Al1 In1 N4 Sc2 (space group Cmmm) (-3% biaxial strain in the (100) plane) was studied in hybrid DFT (HSE06), where its calculated lowest direct band-gap energy E_dir equals 1.831 eV. Ge1 Li2 Pb1 S4 (space group I-42m) (-2.4% uniaxial strain along [001]) was studied in hybrid DFT (HSE06), where its calculated lowest direct band-gap energy E_dir equals 3.149 eV. ordered ZnS0.5Te0.5 (space group P3m1) was studied in DFT (LDA), where its calculated lowest direct band-gap energy E_dir equals 0.169 eV. As2 Ga3 In1 Sb2 (space group Amm2) (at 6 GPa) was studied in hybrid DFT (HSE06), where its calculated lowest direct band-gap energy E_dir equals 0.489 eV. Within hybrid DFT (HSE06), stannite Cu2CdSiTe4 (+1% biaxial strain in the (001) plane) is found to have a calculated lowest direct band-gap energy E_dir of 1.213 eV, a strain energy of 1.111 meV/atom and an average in-plane stress (σ_xx + σ_yy)/2 (tensile > 0) of 0.621 GPa. ordered Mg0.75Zn0.25O (space group Pmmm) (+2.4% biaxial strain in the (001) plane, other dimensions held) was studied in hybrid DFT (HSE06), where its calculated lowest direct band-gap energy E_dir equals 5.032 eV. Experimentally, unstrained SnS (orthorhombic, Pnma) has a smallest direct gap of 1.3 eV (bulk). herzenbergite (SnS) (+1.5% biaxial strain in the (001) plane) was studied in DFT-PBEsol, where its calculated lowest direct band-gap energy E_dir equals 0.734 eV. ordered In0.75Ga0.25Se (space group R3m) was studied in HISS, where its calculated lowest direct band-gap energy E_dir equals 1.451 eV. Ca6HfO8 (space group Fm-3m) was studied in hybrid DFT (HSE06), where its calculated lowest direct band-gap energy E_dir equals 5.876 eV. Ge1 K3 Se3 (space group C2/m) was studied in evGW@r2SCAN, where its calculated lowest direct band-gap energy E_dir equals 4.149 eV. Within hybrid DFT (HSE06), Be2 Cd2 Te5 Zn1 (space group R3m) is found to have a calculated lowest direct band-gap energy E_dir of 2.166 eV. Experimentally, unstrained SiC (cubic, F-43m) has a smallest direct gap of 6.0 eV (300 K). Within DFT (r2SCAN), SiC (space group Imm2) (+3% biaxial strain in the (001) plane, other dimensions held) is found to have a calculated lowest direct band-gap energy E_dir of 1.838 eV. As measured, B1 N1 (hexagonal (layered), P63/mmc) has a smallest direct gap of 6.42 eV (film, 300 K, photocurrent excitation spectroscopy). B1 N1 (space group P-6m2) (+1.5% uniaxial strain along [0001], other dimensions held) was studied in GFN1-xTB (tight binding), where its calculated lowest direct band-gap energy E_dir equals 3.984 eV. Cd1 Se2 Te1 Zn2 (space group Cmc21) was studied in MVS, where its calculated lowest direct band-gap energy E_dir equals 2.542 eV. CsRb3H4Se4 (space group P1) (-2% uniaxial strain along [100]) was studied in hybrid DFT (HSE06), where its calculated lowest direct band-gap energy E_dir equals 3.643 eV. Cs2 H4 Zn1 (space group I4/mmm) was studied in r2SCAN+SOC, where its calculated lowest direct band-gap energy E_dir equals 2.276 eV. GaAl2As3 (space group I-4m2) (on the lattice of GaAl2P3) was studied in mBEEF, where its calculated lowest direct band-gap energy E_dir equals 1.982 eV. Within DFT-PBEsol, Al3 As2 B2 P3 (space group R3m) is found to have a calculated lowest direct band-gap energy E_dir of 0.517 eV. Within r2SCAN-L, Ag2 Lu1 Se6 Sr2 Y1 (space group Cm) is found to have a calculated lowest direct band-gap energy E_dir of 1.023 eV. Br1 Cl1 F2 Sr2 (space group P4mm) (on the lattice of Ba2F2ClBr) was studied in hybrid DFT (HSE06), where its calculated lowest direct band-gap energy E_dir equals 6.053 eV. In the lab, InP0.6As0.4 (alloy, F-43m) shows a band gap of 0.93 eV (film, 4 K, photoluminescence). Within r2SCAN+D3(BJ), ordered InP0.6As0.4 (space group Imm2) is found to have a calculated lowest direct band-gap energy E_dir of 0.696 eV. Within DD-r2SCANH+SOC, Ca3 Pb1 S8 Sr3 (space group R-3m) is found to have a calculated lowest direct band-gap energy E_dir of 1.598 eV. ordered In0.5Ga0.5S (space group R3m) (-1% uniaxial strain along [0001]) was studied in SCAN+rVV10, where its calculated lowest direct band-gap energy E_dir equals 1.354 eV. Within MS1, Pt1 S1 Se3 Zr1 (space group P3m1) is found to have a calculated lowest direct band-gap energy E_dir of 0.934 eV. Mg1 Se1 Te4 Zn4 (space group Imm2) was studied in B3PW91, where its calculated lowest direct band-gap energy E_dir equals 2.520 eV. Within PBEsol+D3(BJ), orthorhombic SiS2 (-1.5% uniaxial strain along [100]) (remark: doubtful: it relaxed to a cell whose proportions differ from the given one's by over 8%) is found to have a calculated lowest direct band-gap energy E_dir of 2.794 eV. Within hybrid DFT (HSE06), C1 O3 Sr1 (space group R3m) is found to have a calculated lowest direct band-gap energy E_dir of 6.473 eV. Within HSE06+D3, Se2O (space group C2) is found to have a calculated lowest direct band-gap energy E_dir of 2.839 eV. CuAu-ordered Ga0.5Al0.5N (at 2.5 GPa) was studied in hybrid DFT (HSE06), where its calculated lowest direct band-gap energy E_dir equals 4.279 eV. Within hybrid DFT (HSE06), Al1 As2 Ga2 P1 (space group I-4m2) (-0.8% biaxial strain in the (001) plane) is found to have a calculated lowest direct band-gap energy E_dir of 2.300 eV. Within hybrid DFT (HSE06), phenacite-type Ge3N4 is found to have a calculated lowest direct band-gap energy E_dir of 3.765 eV. Cd1 Hg1 Mg5 S7 (space group R3m) was studied in optB88-vdW, where its calculated lowest direct band-gap energy E_dir equals 1.270 eV.